Simulation summary

## rhombohedral AuVTe$_2$ [R$\bar{3}$m], at p = 15 GPa
SG4 results
volume per atom: 19.3 Å³ per atom

## tetragonal Rb$_2$NiBr$_5$ [I4mm]
PET-OMat-S (machine-learned potential) results
volume per atom: 35.8 Å³ per atom

## C8H6N2S6 [P21/c], at 0.5 GPa
PET-OMat-S+D3(BJ) (machine-learned potential) results
remark: doubtful: it relaxed to a cell whose proportions differ from the given one's by over 8%
volume per atom: 12.5 Å³ per atom
measured: C8H6N2S6 (P21/c) at ambient pressure: volume 13.60 Å³/atom (150 K, diffraction)

## Sc6PBi5 [C2/m]
PET-MAD-S 1.6 (machine-learned potential) results
volume per atom: 25.7 Å³ per atom